| formula | space group | system | method | remark | result | observed |
|---|---|---|---|---|---|---|
| zinc-blende GaSb | F-43m, no. 216 | - | r2SCAN+rVV10 | - | lattice thermal conductivity along the a axis at 300 K from the Boltzmann transport equation with r2SCAN 37.93 W m⁻¹ K⁻¹; κL along b at 300 K (r2SCAN, phonon BTE) 37.93 W m⁻¹ K⁻¹; c-axis lattice thermal conductivity at 300 K from the Boltzmann transport equation with r2SCAN 37.93 W m⁻¹ K⁻¹; MFP below which phonons contribute 50% of κ_lat at 300 K (r²SCAN, BTE) 482.8 nm; isotopically pure average lattice thermal conductivity at 300 K (r2SCAN, BTE) 38.90 W m⁻¹ K⁻¹; r2SCAN BTE 4ph share of heat-carrying phonon scattering at T = 300 K 21.7 % | thermal conductivity 0.33 W/(cm K) (cubic, 300 K), thermal conductivity 0.33 W/(cm K) (zincblende) |
| ordered In0.5Ga0.5Se | R3m, no. 160 | - | r2SCAN+rVV10 with independent particles and HSE06's gap, at long wavelengths | - | Δn(ω→0) in the IPA 0.093; long-wavelength refractive index (IPA) 2.74 | - |
| LiAg2Sb | Fm-3m, no. 225 | - | DFT-r2SCAN | - | net spin moment 0.00 μB per atom | - |
| MgHgSn2As4 | I-4, no. 82 | - | r2SCAN+rVV10 | - | net spin moment 0.00 μB per atom | - |
| (210) Ga2Al2Sb3As surface | C2, no. 5 | - | DFT-r2SCAN | - | surface formation energy 0.63 J/m² | - |
| Cu5Te4 | Pmm2, no. 25 | - | DFT-PBEsol | - | net spin moment 0.00 μB per atom | - |
| NaMgPdAgBiSb | R3m, no. 160 | - | r2SCAN+rVV10 | - | net spin moment 0.00 μB per atom | - |
| Na2PbNiO4 | C2/c | - | r2SCAN+U | without scattering by spins | r2SCAN+U phonon thermal conductivity in the a direction at 300 K from Boltzmann transport theory 3.60 W m⁻¹ K⁻¹; lattice thermal conductivity along the b axis at 300 K (BTE, r2SCAN+U) 4.49 W m⁻¹ K⁻¹; κph ∥ c (300 K, BTE, r2SCAN with Hubbard U) 5.55 W m⁻¹ K⁻¹; lattice thermal conductivity along the most conductive direction at 300 K (BTE, r2SCAN+U) 5.55 W m⁻¹ K⁻¹; directionally averaged isotopically pure lattice thermal conductivity κ_lat at 300 K from the Boltzmann transport equation with r²SCAN+U 4.49 W m⁻¹ K⁻¹ | - |
| NH4AlGeO4 | Cc, no. 9 | - | DFT-r2SCAN | - | cell volume per atom 10.0 Å³ per atom | - |
| ThCr2Si2-type LaCo2Si2 | - | - | DFT-r2SCAN | - | maximum local magnetic moment 0.77 Bohr magnetons; volume magnetization μ0M 0.00 T; magnitude of the spin polarization at the Fermi level 0.00 %; energy advantage of parallel spin alignment over the best alternative arrangement -12 meV per magnetic atom | - |
| epsilon-Cu3Sn | Pmmn | - | the Boltzmann equation for a metal (r2SCAN, scaled by Ziman's formula, with PBEsol's spin-orbit correction) | - | Ziman resistivity ρe-ph at T = 77 K (r²SCAN plus SOC correction, if any) 1.20 μΩ cm | - |
| MnScN2 | C2/m, no. 12 | - | DFT-r2SCAN | - | ΔEf -1.30 eV per atom | - |
| Na4CdP2 | Pmn21, no. 31 | - | G0W0@r2SCAN, with spin-orbit coupling where it matters, at 300 K | - | m*_DOS (electrons, G0W0) 0.15 m_e | - |
| Zr5Mo | C2/m | (011) surface | DFT-r2SCAN | - | work function 3.23 eV | - |
| Mg4ZnSe5 | R3m | - | r2SCAN+rVV10 | - | shear modulus of elasticity 19 GPa; E-modulus 50 GPa | - |
| Zn4H2SeBr4 | Cmc21 | - | DFT-HSE06 | - | ΔEf -0.69 eV per atom | - |
| (10-14) ordered In0.5Al0.5F3 surface | R-3, no. 148 | - | DFT-r2SCAN | - | surface formation energy 1.02 J/m² | - |
| Zn2Ga3N4 | Amm2 | - | DFT-r2SCAN | - | net spin moment 0.00 μB per atom | - |
| ordered Ga0.5Al0.5F3 | Imma, no. 74 | - | DD-r2SCANH with spin-orbit coupling | - | calculated energy band gap 14.06 eV | - |
| ordered In0.25Ga0.75N | Cmc21, no. 36 | - | Boltzmann equation in r2SCAN | - | relative coherence contribution to the lattice thermal conductivity at 300 K (BTE, r2SCAN) 0.00 %; r2SCAN Boltzmann-transport lattice thermal conductivity anisotropy (highest/lowest direction) at 300 K 1.15; lowest directional κL at 300 K (r2SCAN, phonon BTE) 64.29 W m⁻¹ K⁻¹; mean relative phonon linewidth at 300 K (BTE, r2SCAN) 0.30 %; Tr(κL)/3 (r2SCAN, T = 300 K) 70.5 W m⁻¹ K⁻¹ | In0.25Ga0.75N (alloy, P63mc): thermal conductivity 2.8 W/(m K) (film, 608 nm, 295 K, time-domain thermoreflectance) |
| NaSbTe2 | Fd-3m, no. 227 | - | r2SCAN+rVV10 | - | cell volume per atom 30.9 Å³ per atom | - |
| Ru4Si3 | I4/mmm, no. 139 | - | DFT-r2SCAN | - | density ρ 9.22 g/cm³; energy relative to competing phases 28 meV per atom; cohesive energy Ec 6.14 eV per atom; density of states at the Fermi level 0.57 per eV per atom | - |
| BiZrNbO6 | Pna21, no. 33 | - | HSEsol | - | net spin moment 0.00 μB per atom | - |
| InGaTeSe | R3m, no. 160 | - | DFT-HSE06 | - | calculated minimum direct band gap 1.36 eV | - |
| ScGa7P8 | F-43m, no. 216 | - | r2SCANh | without LO-TO splitting | top zone-centre optical mode 401 1/cm | - |
| ZrCl2 | P63/mmc | temperature: 300 | r2SCAN+D4 | - | c-axis lattice thermal conductivity at 300 K from the Boltzmann transport equation with r2SCAN 1.21 W m⁻¹ K⁻¹; increase in lattice thermal conductivity on isotopic purification at 300 K (dispersion-corrected r2SCAN) 9.3 % | - |
| Cs2Rb2TiO4 | P-1, no. 2 | - | DFT-HSE06 | - | calculated energy band gap 3.72 eV | - |
| MgNi3B2 | Cccm, no. 66 | - | DFT-r2SCAN | - | ΔEf -0.37 eV per atom | - |
| NaBeP | P-6m2, no. 187 | - | r2SCAN+rVV10 | - | bulk modulus K 56 GPa | - |
| ScW2C3 | Immm, no. 71 | - | DFT-r2SCAN | - | density ρ 11.58 g/cm³; energy relative to competing phases 133 meV per atom; cohesive energy Ec 7.38 eV per atom; density of states at the Fermi level 0.35 per eV per atom | - |
| Ga3Te2Se | Cmcm | temperature: 900, bands: hse06, carriers: electrons, doping: 19 | r2SCAN's bands fitted to HSE06's (with spin-orbit coupling) | - | Eg used (HSE06+SOC) 1.18 eV | - |
| NaAlSn5 | P1, no. 1 | temperature: 300 | Boltzmann equation in PBEsol | - | isotropic average of κph at T = 300 K from the Peierls-Boltzmann equation at the PBEsol level 0.87 W m⁻¹ K⁻¹; lowest directional κL at 300 K from the PBEsol phonon Boltzmann transport equation 0.75 W m⁻¹ K⁻¹; κL,max/κL,min at 300 K from the PBEsol phonon BTE 1.35; average fractional linewidth Γ/ω at T = 300 K from the phonon BTE with PBEsol force constants 7.39 %; κC/(κP + κC) at T = 300 K (PBEsol phonon BTE) 11.67 % | - |